DFT results

* Gd2S3-type scandia: SevenNet-0+D3(BJ) (machine-learned potential) atomic volume 10.2 A^3/atom [lab value: Sc2O3 (Ia-3): volume 11.96 Å³/atom (diffraction)]